AlGa<sub>2</sub>InSb<sub>4</sub> (P3m1)
functional: GGA-PBEsol
lowest zone-center optical phonon frequency (negative if imaginary): 29.92 cm^-1

B1 ZrN, +2.4% uniaxial strain along [001], other dimensions held
functional: GGA-PBEsol
(ρλ)_ab: 6.584 10⁻¹⁶ Ω m²
ρλ along the c-axis: 6.884 10⁻¹⁶ Ω m²
energy difference ΔE with respect to the unstrained lattice: 11.26 meV atom⁻¹
applied uniaxial stress (σ > 0 for tension): 12.08 GPa

CrCa<sub>2</sub>SbO<sub>6</sub> (C2/m)
functional: r²SCAN
incompressibility: 178 GPa

PbAg<sub>2</sub>SrCl<sub>6</sub> (R-3), at 3 GPa
functional: GGA-PBEsol
calculated bandgap: 3.05 eV

MoZnF<sub>6</sub> (R-3)
functional: HISS
atomic volume: 14.4 Å^3/atom

GaAu<sub>2</sub>BaGe (I-4m2), -2.25% biaxial strain in the (110) plane, other dimensions held
functional: SevenNet-0 (machine-learned potential)
remark: without LO-TO splitting
ω<sub>max</sub>(Γ): 158 cm^-1

TaSi (Pnma)
functional: r²SCAN-L
atomic volume: 15.2 Å^3/atom

HgMgSiGeP<sub>4</sub> (I-4)
functional: LDA
remark: doubtful: it includes the strain energy of another functional's geometry
MgHgSi<sub>2</sub>P<sub>4</sub>–MgHgGe<sub>2</sub>P<sub>4</sub> mixing energy (I-4 endmembers as reference): -0.219 meV atom⁻¹

scheelite-type VYO<sub>4</sub>
functional: GGA-PBEsol
remark: without LO-TO splitting
ω<sub>max</sub>(Γ): 832 cm^-1
measured: highest zone-centre phonon = 829.4 cm⁻¹ (Raman scattering)

TiVC2 (P63/mmc)
functional: GGA-PBEsol
density of states N(E) averaged over approximately E<sub>F</sub> ± 0.2 eV: 0.670 states/eV per atom
G<sub>Hill</sub>: 141.5 GPa
Hill-averaged Young's modulus: 366.0 GPa
C11: 528.0 GPa
C12: 148.3 GPa
C13: 210.2 GPa

Sn<sub>2</sub>HfSc<sub>3</sub>C<sub>2</sub> (P3m1)
functional: LAK
density of states N(E) averaged over approximately E<sub>F</sub> ± 0.2 eV: 0.321 states/eV per atom

Cu<sub>5</sub>Au<sub>3</sub> (Cmmm), at 6 GPa
functional: PET-MAD-S 1.6 (machine-learned potential)
remark: without LO-TO splitting
ω<sub>max</sub>(Γ): 222 cm^-1

SnCd<sub>2</sub>O<sub>4</sub> (C2/m)
functional: HISS
calculated min. direct gap: 2.915 eV
harmonic mean of the directional hole effective masses: 1.642 m_0

CsCl-type InPd, +1% biaxial strain in the (111) plane
functional: GGA-PBEsol
atomic volume: 17.3 Å^3/atom

TiHfSe<sub>4</sub> (P2/m)
functional: optB88-vdW
density of states N(E) averaged over approximately E<sub>F</sub> ± 0.2 eV: 0.167 states/eV per atom

InNiPdMg (F-43m)
functional: r²SCAN
ΔE<sub>f</sub>: -0.42 eV/atom